First-principles data

- Zr₄C₃Si (space group P6₃/mmc, hexagonal): r2SCAN+SOC (remark: doubtful) density of states N(E) averaged over approximately E_F ± 0.4 eV 0.203 states/eV per atom
- Pb6HgZnSe8 (space group P2/m): GGA-PBE average volume per atom 29.5 Å³ per atom
- CdZn₅S₅Se (space group P3m1, trigonal), under biaxial strain of -2% in the (112̄0) plane: HSE06@PBE calculated lowest direct band-gap energy E_dir 2.246 eV
- Hf₄AuAgAl₆ (space group C2/m, monoclinic), under biaxial strain of -1% in the (001) plane: GGA-PBEsol average volume per atom 16.8 Å³ per atom
- ordered Sb₀.₅As₁.₅Ga (space group P3m1, trigonal): DFT-LDA density of states N(E) averaged over approximately E_F ± 0.2 eV 0.340 states/eV per atom
- Cd₂SnMgO₄ (space group P4mm, tetragonal), external pressure of 5 GPa: HSE03 calculated energy band gap 1.06 eV
- LiTi₃S₆ (space group P3̄m1, trigonal), under biaxial strain of +3% in the (0001) plane: vdW-DF-cx calculated energy band gap 0.00 eV
- BiSb₃Se₆, sheet: WC ionisation energy 5.66 eV
- ZrCl4 (space group P2/c), -3% uniaxial strain along [100], other dimensions held: HSE06@PBE calculated lowest direct band-gap energy E_dir 5.164 eV
- TiSn₃O₈ (space group Immm, orthorhombic): GGA-PBE ρ 6.061 g/cc, mean NN distance 2.024 angstrom, lattice parameter a 6.363 angstrom, unit-cell edge length b 6.763 angstrom, c-axis length 6.773 angstrom, avg. NN distance at the Sn site (6 neighbors) 2.089 angstrom
- Al4Te2SeS (space group P3): HSE06@PBE calculated energy band gap 1.48 eV
- ordered Ga₀.₅Al₀.₅P (space group P4̄m2, tetragonal), under biaxial strain of -1% in the (001) plane: DFT-LDA average volume per atom 19.8 Å³ per atom
- GeHf₃O₈ (space group C2, monoclinic), shear strain of +3.38% between the [001] and [010] directions: WC (remark: doubtful) reciprocal of the direction-averaged inverse hole effective mass 1.998 mₑ
- SrPbZr₂S₆ (space group Pmm2, orthorhombic): GGA-PBEsol reciprocal of the direction-averaged inverse hole effective mass 0.774 mₑ
- K₄PbO₄ (space group P1̄, triclinic), external pressure of 1 GPa: HSE06@PBE calculated energy band gap 3.31 eV
- wurtzite gallium(III) antimonide (space group P6₃mc, hexagonal), under biaxial strain of -2% in the (101̄0) plane: PET-OMAD-S (machine-learned potential) lowest optical-branch frequency at the BZ center (negative for an imaginary mode) 36.44 cm⁻¹
- Hg₂ZnS₂Se (space group P3m1, trigonal), -2% axial strain in the [11̄00] direction: PET-OMat-S (machine-learned potential) lowest optical-branch frequency at the BZ center (negative for an imaginary mode) 24.42 cm⁻¹
- SrPbHf₂O₆ (space group Amm2, orthorhombic), -0.8% axial strain in the [010] direction: GGA-PBEsol average volume per atom 13.7 Å³ per atom
- ordered W₀.₇₅Mo₀.₂₅ (space group R3̄m, rhombohedral), under biaxial strain of +1.2% in the (112̄0) plane: EAM (force field) average volume per atom 16.1 Å³ per atom
- TiNiSi (space group F4̄3m, cubic), -0.8% axial strain in the [111] direction: GGA-PBE (remark: without LO-TO splitting) highest phonon wavenumber at q = 0 (without LO–TO splitting) 334 cm⁻¹
- MnCr₂O₄ (manganese(II) chromite) (space group I4₁md, tetragonal): HSEsol calculated energy band gap 3.80 eV [lab value: MnCr2O4 (Fd-3m): band gap = 2.5 eV (single crystal, 10 K, optical conductivity onset from reflectivity)]
- LuScTa₂O₈ (space group P2, monoclinic): MACE-MPA-0 (machine-learned potential) Voigt–Reuss–Hill shear modulus 64.02 GPa, aggregate Young's modulus Y (VRH) 169.3 GPa
- Li2ZrN2 (space group P-3m1), +3% uniaxial strain along [11-20]: GGA-PBEsol lowest optical-branch frequency at the BZ center (negative for an imaginary mode) 176.6 cm⁻¹, ε_∞ (isotropic average) 7.715
- TiSnSe₄, sheet, -1% in-plane biaxial strain: GGA-PBE work function φ 5.84 eV